Computed values

formula; symmetry; case; functional; remark; result; observed
NaSbTeO6; P-31c; face: (0 0 1); r²SCAN; -; relative area of the {0001} form in the equilibrium morphology 44 %; -
cesium hydride CsH; Pm-3m; atoms: as cut; G₀W₀@r2SCAN; -; one-shot GW band gap 4.90 eV; CsH (Fm-3m): band gap = 4.4 eV (at zero pressure)
vanadium tungsten sulfide V5W4S; Amm2; -; GGA-PBEsol; -; volume 14.0 Å³/atom; -
Tl6HgMoP8O16F16(111) slab; C2/m; -; r2SCAN+rVV10; perhaps lowered by a distortion; specific surface energy 0.22 J/m²; -
BaMgIr; P4/nmm; -; r²SCAN; -; enthalpy of formation -0.25 eV/atom; -
orthorhombic PdSe2; Pbca; H interstitial; a hydrogen-like model (on r2SCAN+rVV10's band mass); a hydrogen-like estimate; "defect acceptor level above the valence band edge 0.04 eV; ionization energy of the deepest defect level, measured from the nearer band edge 0.04 eV"; -
yttrium aluminum sulfide YAlS3; C2/c; -; r2SCAN+rVV10; -; "G 29 GPa; modulus of elasticity 75 GPa"; -
BaNiO2; Cmcm; -; r2SCAN+U+rVV10; -; "mass density 6.13 g/cm^3; formation energy with respect to competing phases 32 meV atom⁻¹"; -
pyrite-type MgSe2; Pa-3; -; HSE; -; calculated min. direct gap 2.86 eV; -
TaIr4Ga3 intermetallic; I4/mmm; -; GGA-PBEsol; -; K0 254 GPa; -
copper aluminum oxide CuAl2O4; I41/amd; -; r2SCAN+U+rVV10; -; enthalpy of formation -2.62 eV/atom; CuAl2O4 (Fd-3m): formation enthalpy = -1823 kJ/mol (298 K)
HoErWB6; Pbam; (210) surface; r2SCAN+rVV10; -; specific surface energy 2.95 J/m²; -
nickel aluminum silicide NiAlSi; P3m1; -; r²SCAN; -; "G 59 GPa; modulus of elasticity 156 GPa"; -
Li2Mg2O3; R-3m; -; r²SCAN; -; "STH binding energy 0.48 eV; hole polaron level above the VBM 1.54 eV"; -
Sr4Ti4O11; Amm2; -; r²SCAN; the magnetic order is undecided; "maximum atomic magnetic moment μ_max 0.24 μB; magnetization 0.09 T; absolute DOS spin polarization at EF 62 %; energetic preference for ferromagnetism over the lowest-lying alternative ordering 0.0 meV per magnetic atom"; -
yttrium scandium carbide Y2Sc2C3; I213; -; HSE; -; "calculated min. direct gap 1.18 eV; calculated fundamental gap including spin–orbit effects 1.18 eV"; -
RuPt2 intermetallic; P-3m1; -; r²SCAN; -; enthalpy of formation 0.03 eV/atom; -
Cd5(SH)2S3BrCl; Cm; -; HSE06+D3; -; "calculated min. direct gap 2.65 eV; calculated fundamental gap including spin–orbit effects 2.64 eV; mass density 4.25 g/cm^3; formation energy with respect to competing phases 28 meV atom⁻¹"; -
yttrium indium oxide Y2In4O9; P-3c1; -; HSE; -; calculated band gap 3.10 eV; -
Co6GeSi; P4/mmm; -; r²SCAN; -; K0 213 GPa; -
NbMnCo intermetallic; Imma; (301) surface plane; r²SCAN; -; specific surface energy 2.76 J/m²; -
Sr17Ti14O45; Pmm2; -; r2SCAN+U; -; magnetic moment 0.00 μB/atom; -
TiO(CO3); P212121; -; r²SCAN; -; volume 14.0 Å³/atom; -
CsTi18Ru2Bi8O; P-3m1; face: (0 0 1); a learned potential, on slabs that it relaxed and DFT didn't; -; "Wulff-averaged surface energy from slabs optimized by a machine learning interatomic potential without DFT relaxation 0.55 J/m²; Wulff area fraction of the main facet family from slabs relaxed with a machine-learning potential but not with DFT 70 %; Wulff shape flatness (MLIP-relaxed slabs, no DFT relaxation) 4.6; elongation of the Wulff construction from slabs optimized with a machine learning interatomic potential but not with DFT 1; equilibrium morphology sphericity (slabs optimised by ML potential, not by DFT) 0.64; proportion of the equilibrium habit covered by {001} faces, based on MLP-relaxed slabs without DFT re-relaxation 70 %"; -
hafnium molybdenum germanide Hf4MoGe3; I4/mcm; (111) surface plane; r²SCAN; -; specific surface energy 2.00 J/m²; -
Cu2Ti5O12; P2/c; (100) surface; r2SCAN+U+rVV10; -; ionization potential (IP) 6.33 eV; -
Th3Cu3Be2Si; P-62m; -; r²SCAN; -; "mass density 8.91 g/cm^3; E_coh 4.86 eV/atom; DOS at the Fermi level 0.649 per eV per atom"; -
yttrium aluminum oxide Y6Al2O; Fm-3m; -; r²SCAN; -; magnetic moment 0.00 μB/atom; -
Na3Li4SrAg2Mg2Te8(201) slab; C2; -; r²SCAN; -; vacuum work function 4.76 eV; -
Nd2Ti2O7; Fd-3m; -; r²SCAN; -; volume 12.5 Å³/atom; Nd2Ti2O7 (P21): volume = 12.25 Å³/atom (diffraction)
cesium copper phosphide Cs3Cu3P2; R-3m; -; r²SCAN; -; enthalpy of formation -0.39 eV/atom; -
KAg3GaTa3O12; P21/m; -; GGA-PBEsol; -; calculated band gap 0.00 eV; -